crystal & symmetry & system & experiment & method & remark & result \\
\hline
CsPbBr3 & P4/mbm & -1% uniaxial strain along [100] & - & r2SCAN meta-GGA & - & strain energy per atom 0.213 meV per atom; applied uniaxial stress (σ > 0 for tension) -0.146 GPa \\
CuHfN2 & I41/amd & - & - & DFT (PBEsol) & - & formation energy -0.75 eV atom⁻¹ \\
rhombohedral AlBiO$_{3}$ & R3c & uniaxial [11-20] strain of +2.4%, laterally clamped & - & HSE06 hybrid DFT & - & average nearest-neighbour interatomic distance 1.950 Å; shortest bond length from O to its first coordination sphere 1.871 Å; distance from O to its farthest first-shell neighbor 2.020 Å \\
Hg$_{3}$MgSe$_{4}$ & Pc & uniaxial [001] strain of +2%, laterally clamped & - & HSE06 hybrid DFT & - & calculated E$_{g}$ 0.54 eV \\
PdTa$_{5}$ & C2/m & - & - & HISS & - & calculated E$_{g}$ 0.00 eV \\
rammelsbergite (NiAs2) & Pnnm & +1.5% biaxial strain in the (001) plane & unstrained NiAs2 (Pnnm): volume 16.29 Å³/atom (diffraction) & r²SCAN+rVV10 & - & mean atomic volume 16.4 Å3/atom \\
YO$_{2}$ & C2/m & - & - & HSE12s & - & calculated E$_{g}$ 6.21 eV \\
Pt$_{2}$Ir$_{3}$Mo & C2/m & - & - & HSE06 hybrid DFT & - & mean atomic volume 14.5 Å3/atom \\
InCoMn & I4mm & - & - & r2SCAN meta-GGA & - & DOS within ~0.2 eV of E$_{F}$ 0.243 states/eV per atom; average Fermi velocity 7.730 10⁵ m/s; spin polarisation in the vicinity of the Fermi level 36.02 %; maximum local spin moment 3.716 Bohr magnetons; atomic orbital magnetic moment (most magnetic element) 0.015 Bohr magnetons \\
GeSi$_{5}$ & P2/c & (001)-plane biaxial strain: +1% & - & BEEF-vdW & - & mean atomic volume 21.2 Å3/atom \\
Sn4CSi3 & Amm2 & -1% biaxial strain in the (001) plane & - & r2SCAN meta-GGA & - & distance from C to its farthest first-shell neighbor 2.371 Å; perpendicular strain ε$_{⊥}$ along the (001) normal 0.893 % \\
TlY$_{3}$ & Pm-3m & (111)-plane biaxial strain: -0.75% & - & HSE06 hybrid DFT & without LO-TO splitting & highest-frequency Γ mode without LO–TO splitting 173 cm^-1 \\
copper(II) metaarsenite & P4$_{2}$/mbc & (110)-plane biaxial strain: +0.75% & - & rev-vdW-DF2 & doubtful & reciprocal of the direction-averaged inverse hole effective mass 3.027 m0 \\
Ga$_{4}$Hg$_{3}$PdBa$_{2}$ & P-4m2 & - & - & DFT (PBEsol) & - & formation energy -0.47 eV atom⁻¹ \\
Ti2GeN & R-3m & - & - & r2SCAN meta-GGA & - & unit cell dimension a 3.033 Å; lattice constant c 19.51 Å; density 5.846 g cm⁻³; average nearest-neighbour interatomic distance 2.250 Å \\
Sn$_{3}$SSe$_{3}$Te$_{2}$ & P3m1 & P3m1 atomic arrangement with 12% mixed pairs & - & HSE06+D3(BJ) & - & calculated E$_{g}$ 0.00 eV \\